First-principles data

r2SCAN+rVV10 gives VGe2I6 (C2/m) a net spin moment of 0.3 Bohr magnetons per atom.
r2SCAN predicts that D022-Mn3Ga (I4/mmm) (remark: without LO-TO splitting) has a highest-frequency Γ mode without LO–TO splitting of 257 cm^-1.
r2SCAN+D3(BJ)-ATM gives ZrCdK2O4 (I-4) a softest optical mode frequency at q = 0 (negative if unstable) of 86.60 cm^-1, an orientationally averaged electronic relative permittivity ε_r,∞ of 3.108, a zero-frequency electronic refractive index (directional average) of 1.763 and a double refraction (n_e − n_o) of -0.045.
PET-OMat-S (machine-learned potential) predicts that PbSiGe2 (C2/m) (+2% uniaxial strain along [010]) has an atomic volume of 27 Å³/atom.
SCAN gives CuNi (P-6m2) a DOS near E_F (about ±0.2 eV) of 0.818 states/eV per atom and an average Fermi velocity of 3.613 10⁵ m/s.
PET-OMAD-S (machine-learned potential) predicts that Al2GaBN4 (Pm) has an enthalpy of formation of -1.0 eV/atom.
SG4 predicts that PdZr8 (I4/mmm) has an atomic volume of 21 Å³/atom.
LDA predicts that Zn5Ni4Ir (P4/mmm) has a DOS near E_F (about ±0.2 eV) of 0.412 states/eV per atom.
rVV10 predicts that SnPd5Se2 (I4/mmm) (biaxially strained by +3% in the (001) plane) has an atomic volume of 19 Å³/atom.
PBEsol predicts that NaCl-type SnS (remark: without LO-TO splitting) has a highest-frequency Γ mode without LO–TO splitting of 38 cm^-1.
PBEsol gives Mg5Cd2O7 (R3m) an atomic volume of 13 Å³/atom.
HSE06 predicts that chalcostibite CuSbS2 (Pnma) (-0.5% biaxial strain in the (001) plane) has a theoretical direct gap E_g,dir of 1.656 eV. As measured, unstrained CuSbS2 (Pnma) has a smallest direct gap of 1.45 eV (powder, diffuse reflectance).